Calculated properties

| Compound | Space group | System | Functional | Remark | Average volume per atom [A^3/atom] | experiment |
|---|---|---|---|---|---|---|
| LuScInN3 | Imm2 | - | PET-MAD-S 1.6+D3(BJ) (machine-learned potential) | - | 12.2 | - |
| Au | I4/mmm | - | DFT (LDA) | - | 16.8 | Au (Fm-3m): volume 16.96 Å³/atom (diffraction) |
| Cd1 Mn2 Te4 Zn1 | Cm | - | MACE-MPA-0 (machine-learned potential) | - | 33.1 | - |
| ordered AlSe0.5S0.5 | P-6m2 | -1.6% biaxial strain in the (0001) plane | PBE+D3(BJ) | - | 22.3 | - |
| Nb1 Si4 Ti1 | F222 | - | MACE-MPA-0 (machine-learned potential) | - | 14.5 | - |
| MgZn2S3 | Cc | - | SevenNet-l3i5 (machine-learned potential) | - | 21.2 | - |
| BaSr2Ti3O9 | P-3m1 | +1% biaxial strain in the (0001) plane | DFT-PBE | - | 12.7 | - |
| CoMn2O5 | Amm2 | - | PBE+U | - | 11.2 | - |
| Al1 N6 Sc2 Y3 | P3m1 | -3% biaxial strain in the (0001) plane | DFT-PBE | - | 12.0 | - |
| AlRuO3 | Pm-3m | - | DFT-r2SCAN | not the ground state | 9.9 | - |
| As1 B1 Bi1 In1 | R3m | - | DFT-r2SCAN | - | 24.7 | - |
| Mo3 Ta1 W3 | Cm | -0.5% biaxial strain in the (001) plane | EAM (force field) | - | 16.0 | - |
| Nb1 O8 Zr3 | I4/mmm | - | SevenNet-l3i5 (machine-learned potential) | - | 11.3 | - |
| CrB-type HfAl | - | at 5 GPa | PET-OMAD-S (machine-learned potential) | - | 17.8 | - |
| Ca1 Cu5 | P6/mmm | - | PET-OMAD-S (machine-learned potential) | - | 14.5 | - |
| Au6 K4 Ni1 Pb2 | R-3m | - | DFT-PBE | - | 31.2 | - |
| ordered PtSn0.5Si0.5 | Pmn21 | - | rev-vdW-DF2 | - | 17.9 | - |
| Sr2SnRuO6 | I4/m | - | SevenNet-l3i5 (machine-learned potential) | - | 13.2 | - |
| Al1 Ga2 In2 N5 | C2221 | - | PET-OMAD-S (machine-learned potential) | - | 12.7 | - |
| NbReCo2P2 | Pmn21 | - | PET-OMat-S (machine-learned potential) | - | 12.4 | - |
| θ-TaN | - | -1.2% biaxial strain in the (0001) plane | MACE-MPA-0 (machine-learned potential) | - | 10.7 | unstrained TaN (P-6m2): volume 10.78 Å³/atom (diffraction) |
| B2 CeMg | Pm-3m | - | PET-OMat-S (machine-learned potential) | - | 28.0 | volume 29.61 Å³/atom (diffraction) |
| TaNbV2O10 | Amm2 | +3% biaxial strain in the (001) plane | PW91 | - | 16.5 | - |
| Ga2AlBAs4 | R3m | - | DFT-PBEsol | - | 20.5 | - |